Computed values

* GePtZr (F-43m): PBE (remark: without LO-TO splitting) highest zone-center phonon frequency 202 cm⁻¹
* B1 TeYb: r2SCAN (remark: without LO-TO splitting) highest zone-center phonon frequency 117 cm⁻¹ [lab value: zone-centre TO phonon 98 cm⁻¹ (IR)]
* gray selenium (Se), (0001) in-plane biaxial strain of -3.6%, no out-of-plane cell relaxation: PBE+D3(BJ) (remark: without LO-TO splitting) highest zone-center phonon frequency 202 cm⁻¹ [lab value: unstrained Se (trigonal, P3121): highest zone-centre phonon 237 cm⁻¹ (A1 mode, Raman scattering)]
* GeMgO3 (I4/mcm): MACE-MPA-0 (machine-learned potential) (remark: without LO-TO splitting) highest zone-center phonon frequency 814 cm⁻¹ [lab value: GeMgO3 (R-3): highest zone-centre phonon 722 cm⁻¹ (powder, Raman and infrared spectroscopy)]
* Re (P63/mmc), +3% uniaxial strain along [0001]: PET-MAD-S 1.6 (machine-learned potential) (remark: without LO-TO splitting) highest zone-center phonon frequency 143 cm⁻¹
* MgSe7Zn6 (R3m): PET-MAD-S 1.6+D3(BJ) (machine-learned potential) (remark: without LO-TO splitting) highest zone-center phonon frequency 342 cm⁻¹
* Al2CO (R3m): SevenNet-l3i5 (machine-learned potential) (remark: without LO-TO splitting) highest zone-center phonon frequency 772 cm⁻¹
* IrO2 (P42/mnm), -1.5% biaxial strain in the (001) plane: vdW-DF-C09 (remark: without LO-TO splitting) highest zone-center phonon frequency 804 cm⁻¹ [lab value: unstrained IrO2 (rutile, P42/mnm): highest zone-centre phonon 752 cm⁻¹ (Raman scattering)]
* antiperovskite Ca3PbO (Pm-3m): PBE (remark: without LO-TO splitting) highest zone-center phonon frequency 268 cm⁻¹
* FePt2Pd (Pmmm): PET-OMat-S (machine-learned potential) (remark: without LO-TO splitting) highest zone-center phonon frequency 215 cm⁻¹
* CuFeO6Sn2 (R3): PBE (remark: without LO-TO splitting) highest zone-center phonon frequency 553 cm⁻¹
* Ge2SiSn (P3m1), [11-20] axis strained uniaxially by -2.4%: GFN1-xTB (tight binding) (remark: without LO-TO splitting) highest zone-center phonon frequency 377 cm⁻¹